DFT results

Compound  Symmetry  System  Method  Remark  Result  experimental value
orthorhombic TlCdZrF7  #63  -  DD-RSH-CAM  -  theoretical widest gap near the Fermi level 8.470 eV; theoretical gap between filled and empty levels 8.470 eV  -
orthorhombic AgNCO  #63  -  HISS  -  theoretical widest gap near the Fermi level 3.909 eV; theoretical gap between filled and empty levels 3.909 eV  optical gap = 4.0 eV (optical)
TiGa6  P63/mmc  Mg substituting for Ti, 1 in 6  r2SCAN meta-GGA  -  lattice constant a 5.550 Å; lattice constant c 8.996 Å; mean distance from the doped site to its 12 nearest neighbours 2.770 Å; change in volume per atom 1.173 %  -
tetragonal Ba2RhAgN  #123  -  DFT (PBEsol)  -  elastic constant C33 258.0 GPa; elastic constant C44 19.40 GPa; Poisson's ratio (Hill average) 0.298; longitudinal speed of sound in a polycrystal 3.881 km/s; transverse speed of sound in a polycrystal 2.080 km/s; elastic Debye temperature 238.8 K  -
V5RhSi2  P-4m2  neutral V vacancy (site 1 of 2), 32-atom cell, from the pure elements  DFT (PBEsol)  -  formation energy 2.39 eV  -
Zr2WVC4  R3m  (11-20) surface, 6.3 Å film  HSE12s  -  work function 3.58 eV  -
trigonal Y3IrAl3SnGe  #143  neutral germanium-on-aluminum antisite defect, 27 atoms per supercell, pure elements as reference  HSE06 hybrid DFT  doubtful: it includes the strain energy of another functional's geometry  formation energy 0.94 eV  -
orthorhombic Sc3GaN4  #47  -  r2SCAN meta-GGA  -  lattice constant a 3.135 Å; lattice constant b 4.469 Å; lattice constant c 12.50 Å  -
Sr2PtZn7  C222  Al substituting for Zn (site 4 of 5), 1 in 21  vdW-DF2  -  density of states within about 0.4 eV of the Fermi level 0.446 states/eV per atom  -
tetragonal SrAg5In  #119  (100) surface plane, 7.2 Å thick layer  r2SCAN meta-GGA  -  surface energy 0.83 J/m2  -
orthorhombic SnSi3CGe3  #38  substitutional indium on the silicon site (4-fold site), sublattice concentration 1/12  MS-PBEl  -  density of states within about 0.4 eV of the Fermi level 0.245 states/eV per atom  -
ErCoIn5  P4/mmm  Pd substituting for Co, 1 in 4  DFT (PBEsol)  doubtful  density of states within about 0.4 eV of the Fermi level 1.059 states/eV per atom; spin polarisation near the Fermi level -65.26 %; net spin moment of the cell 9.466 μB  -
tetragonal TiVN  #129  (100) surface plane, 4.5 Å thick layer  DFT (PBEsol)  -  surface energy 2.93 J/m2  -
tetragonal Mg2Sc2Ir4B  #139  -  DFT (PBEsol)  -  bulk modulus 164 GPa  -
tetragonal Hf3RhCo2  #123  -  r2SCAN meta-GGA  doubtful  largest spin moment on one atom 1.416 μB  -
tetragonal PdCuIn4  #97  neutral palladium vacancy, supercell size: 24 atoms  AM05  doubtful  density of states within about 0.4 eV of the Fermi level 0.391 states/eV per atom  -
monoclinic Zn6SSe2Te3  #6  neutral zinc vacancy (site 3 of 6), 24 atoms per supercell, pure elements as reference  DFT (PBEsol)  -  formation energy 2.23 eV  -
tetragonal Ti3PdNi2  #123  -  EAM (force field)  doubtful: it relaxed to a cell whose proportions differ from the given one's by over 8%; without LO-TO splitting  highest zone-center phonon frequency 268 cm-1  -
hexagonal GdPd2Ga3  #191  -  HSE06 hybrid DFT  -  volume 17.6 Å³/atom  -
YPt4Ge  -  slab model of the (001) surface, ≈14-Å-thick layer with the outermost Y substituted by Lu, indices in the ordered crystal's lattice basis  r2SCAN meta-GGA  -  theoretical band gap 0.00 eV  -
tetragonal HoAgTe2  #113  -  HSE06 hybrid DFT  -  largest spin moment on one atom 4.000 μB  -
Au2Cu8Si  C2/m  (100) surface, 6.3 Å film  r2SCAN+SOC  -  density of states within about 0.2 eV of the Fermi level 0.365 states/eV per atom  -
hexagonal Hf2IrAl3  #194  -  DFT (PBEsol)  -  elastic constant C33 293.1 GPa; elastic constant C44 108.2 GPa; Poisson's ratio (Hill average) 0.259; longitudinal speed of sound in a polycrystal 5.194 km/s; transverse speed of sound in a polycrystal 2.964 km/s; elastic Debye temperature 385.6 K  -
triclinic CsKC2N10O4  #1  -  DFT (PBEsol)  doubtful  mean electron effective mass 7.83 m_e  -